formula & space group & case & measured & method & remark & result \\
\hline
Ta7OsGd8O32 & C2 & - & - & r2SCAN meta-GGA & - & shear elastic modulus 74 GPa; modulus of elasticity 192 GPa \\
MnAs2O4 & P42/mbc & - & - & r²SCAN+U & - & weighted surface energy γ̄ (Wulff shape) 0.33 J m-2; fractional area of the dominant set of symmetry-equivalent faces on the Wulff polyhedron 62 %; flatness of the minimum-surface-energy crystal shape 1; elongation of the Wulff shape 1.35; equilibrium morphology sphericity 0.90; energy of formation for a particle 5 nanometres in size -1.527 eV/atom \\
Zn4Pt3Ni & I4/mmm & - & - & r2SCAN meta-GGA & - & V/N 13.6 Å^3/atom \\
CaSrBaLi4Si2N6 & P1 & - & - & PBEsol ΔSCF, scaled to measurement & - & estimated lowest 4f→5d absorption energy of Ce³⁺ 1.78 eV \\
Cs3BaSrBiO6 & C2 & - & - & r2SCAN meta-GGA & - & density ρ 6.20 g/cm3; E_compound − E_competing phases 24 meV per atom; atomisation energy per atom 3.97 eV/atom \\
HfZrOs4Si2 & P4/mmm & (112) surface & - & r2SCAN meta-GGA & - & specific surface energy 2.31 J m-2 \\
Sn4YTe2 & P-3m1 & - & - & r2SCAN meta-GGA & - & heat of formation -0.58 eV/atom \\
Ac2NTe & P4/nmm & (102) surface & - & r2SCAN meta-GGA & - & specific surface energy 0.51 J m-2 \\
Ta8IrSi16N32 & Amm2 & - & - & r2SCAN meta-GGA & - & magnetic moment per atom 0.00 Bohr magnetons per atom \\
SmGaO3 & R-3c & - & - & r2SCAN meta-GGA & - & heat of formation -2.94 eV/atom \\
Sr21Sm2O24 & P2/m & - & - & r2SCAN meta-GGA & 4f moments left out & magnetic moment per atom 0.00 Bohr magnetons per atom \\
VAl2Li2O5 & P-1 & - & - & r2SCAN meta-GGA & - & compression modulus 164 GPa \\
InIrP6 & Pn-3 & (100) surface & - & r2SCAN meta-GGA & - & specific surface energy 0.91 J m-2 \\
Hf2NaN3 & P-3m1 & - & - & r2SCAN meta-GGA & - & V/N 12.6 Å^3/atom \\
Sr6Ga2O8NH2F & C2 & (100) surface & - & r2SCAN meta-GGA & - & specific surface energy 0.82 J m-2 \\
Al6MoTi & Cmmm & - & - & r2SCAN meta-GGA & - & density ρ 4.19 g/cm3; E_compound − E_competing phases -10 meV per atom; atomisation energy per atom 4.39 eV/atom; density of states at the Fermi energy 0.22 per eV per atom \\
MnGeO4 & Cmmm & - & - & r2SCAN meta-GGA & - & density ρ 5.72 g/cm3; E_compound − E_competing phases 5 meV per atom; atomisation energy per atom 4.99 eV/atom \\
Be2ZnN2 & P-3m1 & - & - & r2SCAN meta-GGA & - & shear elastic modulus 91 GPa; modulus of elasticity 238 GPa \\
Zr4AgC2 & P63/mmc & - & - & r2SCAN meta-GGA & - & heat of formation -0.59 eV/atom \\
double perovskite NbLuBa2O6 & - & - & - & HSE06 hybrid DFT & - & heat of formation -3.21 eV/atom \\
Ti3HfC3N & P21/m & - & - & r2SCAN meta-GGA & - & heat of formation -1.25 eV/atom \\
Co5Pt6Si & P4/mmm & - & - & r2SCAN meta-GGA & - & density ρ 15.35 g/cm3; atomisation energy per atom 5.42 eV/atom; density of states at the Fermi energy 0.541 per eV per atom \\
InZn4AsSe4 & R3m & zinc-site copper & - & a hydrogen-like model (on r²SCAN+rVV10's band mass) & a hydrogen-like estimate & Cu acceptor level above the valence band maximum 0.06 eV; energy separation between the deepest defect level and the nearest band edge 0.06 eV \\
calcium zirconate & R-3 & (0001) surface & - & r2SCAN meta-GGA & - & ionisation energy 4.38 eV \\
Sr3AlN3 & P21/c & - & - & r²SCAN+rVV10 & - & shear elastic modulus 41 GPa; modulus of elasticity 104 GPa \\
MoP2S & P-1 & (001) surface & - & r2SCAN meta-GGA & - & workfunction 5.18 eV \\
RuTa & P2/m & - & RuTa (L1_0, P4/mmm): Young's modulus 250 GPa & r2SCAN meta-GGA & - & shear elastic modulus 113 GPa; modulus of elasticity 296 GPa \\
Zr5Cu16Zn3 & P-43m & - & - & r2SCAN meta-GGA & - & magnetic moment per atom 0.14 Bohr magnetons per atom \\
NiHf & Pmma & - & - & r2SCAN meta-GGA & - & density ρ 12.38 g/cm3; E_compound − E_competing phases 75 meV per atom; atomisation energy per atom 5.93 eV/atom; density of states at the Fermi energy 0.51 per eV per atom \\
Mo2W3Mg4N10H2 & P63/mmc & - & - & HSE06 hybrid DFT & - & theoretical band gap 1.09 eV \\
AlAc2P3 & Pnma & - & - & r2SCAN meta-GGA & - & heat of formation -1.40 eV/atom \\
LiB5C27N4 & Pmm2 & - & - & r2SCAN meta-GGA & - & theoretical band gap 0.00 eV \\